First-principles data

According to GGA-PBEsol, In3AsSb2 (C2/m) has a mean atomic volume of 26.1 Å³/atom.

According to GGA-PBEsol, Ag2ZnAsSe2S2 (C2) has a mean atomic volume of 23.2 Å³/atom.

At the PET-OMat-S (machine-learned potential) level, VFe2S4 (Pm) shows a mean atomic volume of 16.1 Å³/atom.

At the PET-OMAD-S (machine-learned potential) level, ordered BaTe0.25Se0.75 (Im-3m) shows a mean atomic volume of 31.9 Å³/atom.

At the SevenNet-l3i5 (machine-learned potential) level, ScPd7Ge2 (I4/mmm) shows a mean atomic volume of 16.7 Å³/atom.

As measured, UAs2 (P4/nmm) has a volume of 21.15 Å³/atom (diffraction). At the GGA-PBEsol level, UAs2 (P4/nmm) shows a mean atomic volume of 20.2 Å³/atom.

At the GGA-PBEsol level, Mn5Ga6 (Immm) shows a mean atomic volume of 13.3 Å³/atom.

At the optB88-vdW level, W3Mo2S7Se3 (Cm) shows a mean atomic volume of 19.2 Å³/atom.

At the GGA-PBEsol level, Sc5SiSe4 (I4/m) shows a mean atomic volume of 19.8 Å³/atom.

At the WC level, V5Al (Cmmm) shows a mean atomic volume of 13.4 Å³/atom.

At the PET-OMat-S (machine-learned potential) level, Sn2GePb (C2/m) shows a mean atomic volume of 34.8 Å³/atom.

At the GGA-PBEsol level, In4AlP3SbAs (Cm) shows a mean atomic volume of 26.5 Å³/atom.

At the GGA-PBEsol level, Co3RhPt2Al8 (Cm) shows a mean atomic volume of 13.7 Å³/atom.

According to MACE-MPA-0 (machine-learned potential), CsRbAg6Te4 (C2/m) has a mean atomic volume of 39.3 Å³/atom.

At the GGA-PBEsol level, Hf3Mn2Pd (P4/mmm) shows a mean atomic volume of 16.0 Å³/atom.

At the PET-MAD-S 1.6 (machine-learned potential) level, Sn3Pb (I-42d) shows a mean atomic volume of 29.1 Å³/atom.

At the PET-MAD-S 1.6 (machine-learned potential) level, Al3Ga5N4P4 (P1) shows a mean atomic volume of 15.1 Å³/atom.

At the r²SCAN level, PtNi3Ge2Si2 (P4mm) shows a mean atomic volume of 13.0 Å³/atom.

At the GGA-PBEsol level, Be2Sn2P3Sb (P1) (remark: doubtful: it relaxed to a cell whose proportions differ from the given one's by over 8%) shows a mean atomic volume of 21.3 Å³/atom.

At the GGA-PBEsol level, Sn5GeSi2C4 (P1) shows a mean atomic volume of 18.3 Å³/atom.

According to GGA-PBEsol, Hf6InN (R-3) has a mean atomic volume of 19.1 Å³/atom.

According to r²SCAN, Sc2SnO2 (I4/mmm) has a mean atomic volume of 17.1 Å³/atom.

According to HSE06, Ca2SnSiO6 (C2/m) has a mean atomic volume of 10.7 Å³/atom.

At the LDA level, CaGaBSnO6 (R3) shows a mean atomic volume of 11.7 Å³/atom.

According to r2SCAN+D3(BJ)-ATM, Ca2Ag6Zn (P-3m1) has a mean atomic volume of 20.2 Å³/atom.

According to r²SCAN, K2NaP (Cmcm) has a mean atomic volume of 30.3 Å³/atom.

At the r²SCAN level, Rb2TeO2F4 (C2/m) shows a mean atomic volume of 16.9 Å³/atom.

According to r²SCAN, Sc3Ru2Al (P4/mmm) has a mean atomic volume of 17.4 Å³/atom.

At the r²SCAN level, orthorhombic perovskite CdSnO3 shows a mean atomic volume of 12.2 Å³/atom.

According to GGA-PBEsol, NbCr5RuPd (Pmm2) has a mean atomic volume of 12.9 Å³/atom.

At the r²SCAN level, Rh3PtAl4 (Pmmm) shows a mean atomic volume of 13.5 Å³/atom.

At the PET-OMAD-S (machine-learned potential) level, Sc2SiSe (R-3m) shows a mean atomic volume of 19.8 Å³/atom.